Calculated properties

With r2SCAN, we obtain for orthorhombic AlKO2 a cell volume per atom of 14.2 Å3/atom. In experiments on it, the volume is 14.35 Å³/atom (diffraction).
Calculations on pseudo-orthorhombic Al2CaO8Si2 with r2SCAN yield a static dielectric constant of 6.0. When Al2CaO8Si2 (anorthite, P-1) is measured, the static permittivity is 7.4 (ceramic, microwave frequency).
With r2SCAN, we obtain for AgBe4Sc (space group Cmmm, No. 65) a formation energy of -0.12 eV/atom.
With r2SCAN, we obtain for F4Li2Ni (space group I4/mmm, No. 139) a magnetic moment per atom of 0.00 μ_B/atom.
With HSE06+D3, we obtain for BaHI (space group P4/nmm) a formation energy of -1.47 eV/atom.
With r2SCAN, we obtain for F10LuTlZr (space group P21, No. 4) a cell volume per atom of 17.1 Å3/atom.
With r2SCAN, we obtain for Al4Pt4Si3 (space group P-43m, No. 215) a width of the hyperbolic energy window of 0.00 eV, a CIE 1976 a,b chroma of 14, a CIELAB lightness of 87, an a* of -4, a b* value of 13 and a minimum plasma frequency over polarization directions of 3.98 eV.
Calculations on AlAsO4 (space group I-4, No. 82) with a calculation of effective masses (r²SCAN on HSE06's structure, without spin-orbit coupling) yield an effective hole mass m_h* along the direction of smallest mass of 8.75 m₀, a m_h* along the heaviest direction of 11.4 m₀, a splitting between the top two valence bands at the VBM of 0.00 eV, a minimum energy separation to the next conduction band for states near the CBM of 3.89 eV and a smallest separation ΔE_min to the next band for near-edge hole states of 0.00 eV.
With HSE06, we obtain for cubic double perovskite BiF6NaRb2 a cell volume per atom of 18.7 Å3/atom. Experiment gives it a volume of 18.24 Å³/atom (diffraction).
Calculations on CaGa2Pt (space group Cmcm, No. 63) with anisotropic Eliashberg theory in PBEsol yield a superconducting critical temperature T_c (anisotropic Migdal–Eliashberg) of 0.5 K.
Calculations on Bi2O5Rb2 (space group Pbam, No. 55) with r²SCAN, from the optical spectrum yield an intraband plasma frequency of 3.28 eV.
With r2SCAN, we obtain for KGeCl3 (space group R3c) a calculated density of 2.28 g/cm^3 and a cohesive energy (E_coh) of 3.18 eV/atom.
With r2SCAN, we obtain for CsRbS8 (space group C2) a cell volume per atom of 37.0 Å3/atom.
Calculations on MgPt2Zr (space group Fm-3m, No. 225) with r2SCAN yield a magnetic moment per atom of 0.00 μ_B/atom.
With HSE06 with spin-orbit coupling, we obtain for GeO6PbTe (space group P312, No. 149) a HSE06 direct–fundamental gap difference including SOC of 0.35 eV and an E_g(HSE06) − E_g(HSE06+SOC) of 0.15 eV.
Calculations on Ta2V3Ga (space group P63/mmc) with r2SCAN yield a transport spin polarization (negative if minority spins dominate) of 0.0 %, a smallest unscreened plasma frequency for any polarisation direction of 3.37 eV, a free-carrier plasma frequency along the direction where it is highest of 3.63 eV, a bulk resistivity times mean free path, ρ_0λ of 11.3 10⁻¹⁶ Ω m², a resistivity–mean free path product along the most favorable axis of 10.6 10⁻¹⁶ Ω m² and a (ρλ)_max (worst axis) of 11.7 10⁻¹⁶ Ω m².
With r2SCAN, we obtain for ClFHRb (space group Pmn21, No. 31) a calculated density of 2.49 g/cm^3 and a decomposition energy ΔE_d (compound minus competing phases) of 7 meV atom⁻¹.
Calculations on Al5GeNa (space group Cmcm, No. 63) with r²SCAN+rVV10 yield a transport spin polarization (negative if minority spins dominate) of 0.0 %, a v_F (rms) of 11.24 10⁵ m/s, a smallest unscreened plasma frequency for any polarisation direction of 0.76 eV, a bulk resistivity times mean free path, ρ_0λ of 12.4 10⁻¹⁶ Ω m², a resistivity–mean free path product along the most favorable axis of 7.9 10⁻¹⁶ Ω m² and a (ρλ)_max (worst axis) of 714.2 10⁻¹⁶ Ω m².
With PBE, we obtain for KBeAs (space group P63/mmc) a calculated density of 2.95 g/cm^3, a decomposition energy ΔE_d (compound minus competing phases) of -74 meV atom⁻¹ and a cohesive energy (E_coh) of 2.92 eV/atom.
Calculations on MgPd3In (space group I4mm) with PBEsol yield a cell volume per atom of 15.9 Å3/atom.
With r2SCAN, we obtain for Mg2PdGa (space group F-43m) a minimum plasma frequency over polarization directions of 6.94 eV, a solar absorptivity of a planar surface of 35 %, a localized surface plasmon resonance quality factor −ε_1/ε_2 at 633 nm of 0.00, a reflectance at 633 nm of 48 %, a T_vis (daylight, 10 nm thick film) of 20 % and a polarised reflectance contrast ΔR at 633 nm of 0 points.
With r²SCAN, averaged at 300 K, we obtain for IMoSeTe3 (space group P-1, No. 2) an avg. m_h* of 1.21 m₀.
With r2SCAN, we obtain for BrF2Rb3 (space group P-3m1, No. 164) a magnetic moment per atom of 0.00 μ_B/atom.
With r²SCAN+rVV10, we obtain for AsBrSn (space group P3m1, No. 156) a cell volume per atom of 28.4 Å3/atom.
Calculations on LiSrAlF6 (space group P-31c) with r2SCAN yield a calculated density of 3.43 g/cm^3, a decomposition energy ΔE_d (compound minus competing phases) of -2 meV atom⁻¹ and a cohesive energy (E_coh) of 5.23 eV/atom. Measurements on it find a density of 3.45 g/cm³ (trigonal, 300 K).
With PBEsol, for the best-conducting or the mean polarisation, we obtain for BaH8Mg2Rh (space group Pmmm, No. 47) (wavelength: 633, thickness: 10) a ħω_p of the lowest plasmon (most conductive polarisation or polarisation average) of 2.02 eV.
With r2SCAN, we obtain for AsBiF9Sb (space group C2, No. 5) a formation energy of -2.42 eV/atom.
With phonons alone in r²SCAN, at 300 K, we obtain for ILa2Ni2 (space group Ama2, No. 40) an electron mean free path λ (300 K) of 2.7 nm.
With r2SCAN, we obtain for ThRu4Sb12 (space group Im-3) a magnetic moment per atom of 0.00 μ_B/atom.
Calculations on Nb2TiZr (space group Fm-3m, No. 225) with r2SCAN yield a calculated density of 7.15 g/cm^3, a cohesive energy (E_coh) of 5.66 eV/atom and a density of states at the Fermi level of 1.572 per eV per atom.
With HSE06, we obtain for BCsSTe (space group C2/m, No. 12) a calculated band gap E_g of 2.39 eV.
With PBEsol, we obtain for PdAs (space group Fm-3m) (wavelength: 532, thickness: 10) a minimum plasma frequency over polarization directions of 8.92 eV, a ratio of the second-largest to the largest principal plasma energy of 1, a reflectance at 532 nm of 82 %, a localized surface plasmon resonance quality factor −ε_1/ε_2 at 532 nm of 2.52, a CIELAB lightness of 93 and an a* of -1.